Simulation summary

MnReS4 (P2/m) was studied in PBE, where its total magnetic moment per atom equals 0.14 μB per atom.
gamma-CuBr (F-43m) (+1% biaxial strain in the (111) plane) was studied in PBE, where its minimum optical phonon frequency ω_min at the Γ point (imaginary modes negative) equals 117.4 cm-1.
PbPtSTe (R3m, #160) was studied in PBEsol, where its volume per atom equals 23.6 Å³/atom.
SnSi4C5 (P3m1) was studied in PET-OMAD-S (machine-learned potential) (remark: without LO-TO splitting), where its highest-frequency Γ mode without LO–TO splitting equals 897 cm-1.
Within AM05, Mn3PtNi2Sb3 (P3m1) (-1% biaxial strain in the (0001) plane) is found to have an average DOS within approximately ±0.2 eV of the Fermi level of 0.245 states/eV per atom, a spin polarization P close to the Fermi level of 89.67 % and a largest atomic spin magnetic moment of 3.603 μB.
GeIrPd5Si2 (Amm2, #38) (-1.5% biaxial strain in the (010) plane) was studied in r²SCAN, where its maximum first-shell bond length around silicon equals 2.804 Å and its relative change in the (010) interplanar spacing equals 2.050 %.
Within SevenNet-l3i5 (machine-learned potential), CrHO2 (Pm, #6) (remark: doubtful) is found to have a volume per atom of 9.1 Å³/atom. In the lab, CrHO2 (Pmn21) shows a volume of 7.82 Å³/atom (diffraction).
LiAgH2 (I41/amd) was studied in LDA, where its volume per atom equals 8.6 Å³/atom.
Within r2SCAN+D3(BJ), Al2As3In4P3 (Pmm2, #25) is found to have a computed bandgap energy of 1.19 eV.
Within PBE+D3(BJ), Mo3S8Ta (P-6m2, #187) (+1.5% uniaxial strain along [0001]) is found to have an average DOS within approximately ±0.4 eV of the Fermi level of 0.173 states/eV per atom, an energy relative to the unstrained structure of 0.718 meV/atom and a uniaxial stress (tension positive) of 0.852 GPa.
Within MACE-MPA-0 (machine-learned potential), NbSi2Zr (Pmc21, #26) is found to have a minimum optical phonon frequency ω_min at the Γ point (imaginary modes negative) of 110.6 cm-1.
Within PET-OMat-S (machine-learned potential), AlGaInSb3 (P3m1, #156) (+1.5% biaxial strain in the (0001) plane, other dimensions held) (remark: without LO-TO splitting) is found to have a highest-frequency Γ mode without LO–TO splitting of 293 cm-1.
AlCCrTi (P3m1, #156) (at 2 GPa) was studied in PBE, where its average DOS within approximately ±0.4 eV of the Fermi level equals 0.615 states/eV per atom.
HfN (P63/mmc) (-0.5% biaxial strain in the (0001) plane) was studied in r²SCAN (remark: doubtful: it includes the strain energy of another functional's geometry), where its energy relative to the unstrained structure equals 1.792 meV/atom.
α-O8Pb3V2 (C2, #5) was studied in PBE, where its computed smallest direct gap equals 2.818 eV.
Within PBEsol, MgO2Zn (R3m, #160) (+0.8% biaxial strain in the (0001) plane) is found to have an energy relative to the unstrained structure of 1.071 meV/atom and an average in-plane stress (tensile positive) of 2.010 GPa.
MgO4SiZn (Imma, #74) was studied in rigid-ion Morse (force field), where its volume per atom equals 9.5 Å³/atom.
InSe (P63/mmc) (on the lattice of InTe) was studied in PBEsol (remark: doubtful), where its average Fermi velocity equals 5.198 10⁵ m/s.
Within r2SCAN+D4, Al4SSeTe2 (P3m1, #156) (remark: doubtful: it includes the strain energy of another functional's geometry) is found to have a formation enthalpy of -0.62 eV atom⁻¹.
Within PBEsol, BaGa2H2 (P-3m1, #164) (-3% uniaxial strain along [0001]) is found to have a volume per atom of 16.5 Å³/atom. Experimentally, unstrained BaGa2H2 (P-3m1) has a volume of 17.40 Å³/atom (diffraction).
Within vdW-DF-C09, CW (R3m, #160) (-2.4% biaxial strain in the (0001) plane) is found to have an average DOS within approximately ±0.2 eV of the Fermi level of 0.374 states/eV per atom, an average Fermi velocity of 4.604 10⁵ m/s, an energy relative to the unstrained structure of 27.10 meV/atom and an average in-plane stress (tensile positive) of -18.48 GPa.
BiCrCuPb2 (P42/mnm, #136) was studied in PBE, where its formation enthalpy equals 0.32 eV atom⁻¹.
A 2D form of Br4CdPb (+0.5% biaxial strain in its plane) was studied in PBE, where its electron affinity equals 3.90 eV.
Within PBE, AlGeN2 (P63/mmc, #194) is found to have an average DOS within approximately ±0.2 eV of the Fermi level of 0.368 states/eV per atom.